4H-ZnS (P6_3mc), under an applied pressure of 5 GPa; GGA-PBEsol; lowest optical phonon at the zone centre (negative if imaginary) 46.12 cm⁻¹; mean lattice thermal conductivity at 300 K 33.72 W/(m K); lattice thermal conductivity across the c axis at 300 K 34.54 W/(m K); lattice thermal conductivity along the c axis at 300 K 32.08 W/(m K); mean lattice thermal conductivity at 300 K with a single isotope of each element 38.77 W/(m K) [experiment: ZnS (F-43m) at ambient pressure: thermal conductivity = 18.6 W/(m K) (polycrystal, 99.99% dense, 300 K, steady-state longitudinal heat flow); ZnS (phase not stated) at ambient pressure: thermal conductivity = 27 W/(m K) (grade ZnS(m)); ZnS (wurtzite, P63mc) at ambient pressure: thermal conductivity = 27 W/(m K) (in the basal plane)]
hexagonal LaFBr2 (P6_3/mmc), at the lattice parameters of LaFI2; HSE06+D3; mean distance to the nearest neighbour 2.808 Å; mean distance from the Br site to its 6 nearest neighbours 3.142 Å
cubic KRbS (F-43m); PET-OMat-S (machine-learned potential); bulk modulus 17 GPa
Na2AsPS4 (P1); TASK; calculated smallest direct gap 2.182 eV
orthorhombic CoFeMn2Ba2P4 (C222); PET-OMAD-S (machine-learned potential) (remark: without LO-TO splitting); highest zone-center phonon 428 cm-1
NaICl2 (C2/c); r2SCAN+D4; mean electronic relative permittivity 3.392; long-wavelength refractive index (mean over directions) 1.842
rock-salt HgSe (Fm-3m); vdW-DF-cx; density of states within about 0.4 eV of the Fermi level 0.436 states/eV per atom; highest zone-centre vibration of the computed cell 172.1 cm⁻¹
tetragonal WS (I4_1md), at the lattice parameters of NbS; PET-MAD-S 1.6 (machine-learned potential); lowest optical phonon at the zone centre (negative if imaginary) -76.53 cm⁻¹
cubic BaSi2 (P4_332); vdW-DF-C09; volume 25 Å³/atom [experiment: BaSi2 (P-3m1): volume = 25.20 Å³/atom (diffraction)]
hexagonal La2O3 (P-3m1), +1.5% uniaxial strain along [11-20]; MS1; volume 16 Å³/atom [experiment: unstrained La2O3 (Ia-3): volume = 18.62 Å³/atom (diffraction)]
monoclinic FeCaOTe (P2_1/m); TASK; calculated band gap 1.6 eV
orthorhombic CaGe (Cmcm), (001)-plane biaxial strain: -3%; MACE-MPA-0 (machine-learned potential); volume 24 Å³/atom